Computed values

As measured, MgO (Fm-3m) has a volume of 9.34 Å³/atom (diffraction). cubic magnesium monoxide [Pm-3n, No. 223] was studied in PBE, where its atomic volume equals 14.8 Å^3/atom.
As measured, SiO2 (P41212) has a volume of 14.11 Å³/atom (10 K, diffraction). Within MACE-MPA-0 (machine-learned potential), alpha-cristobalite silicon(IV) oxide [P41212, No. 92] is found to have an atomic volume of 15.5 Å^3/atom.
Within rVV10, rhombohedral GaAsP2Se6 [R3, No. 146] is found to have an atomic volume of 26.2 Å^3/atom.
monoclinic SiCO4 [Cc, No. 9] was studied in PBE, where its atomic volume equals 11.0 Å^3/atom.
orthorhombic MoW2O9 [Cmmm, No. 65] was studied in PET-OMAD-S (machine-learned potential), where its atomic volume equals 15.0 Å^3/atom.
Experiment gives YS (Fm-3m) a volume of 20.65 Å³/atom (diffraction). rocksalt yttrium monosulphide [Fm-3m, No. 225] was studied in PBEsol, where its atomic volume equals 20.3 Å^3/atom.
triclinic Ga2Cs2TeS3 [P1, No. 1] was studied in PBE, where its atomic volume equals 35.9 Å^3/atom.
cubic Ga3BAs4 [P-43m, No. 215] was studied in PBE, where its atomic volume equals 21.0 Å^3/atom.
trigonal SnGe2SeTe2 [P3m1, No. 156] was studied in LDA, where its atomic volume equals 25.5 Å^3/atom.
orthorhombic Nb2AsP [Imm2, No. 44] was studied in LDA, where its atomic volume equals 16.1 Å^3/atom.
cubic Cs3TeF [Pm-3m, No. 221] was studied in RPBE, where its atomic volume equals 44.3 Å^3/atom.
Within PBEsol, orthorhombic TiZrHfN3 [Fmm2, No. 42] is found to have an atomic volume of 10.9 Å^3/atom.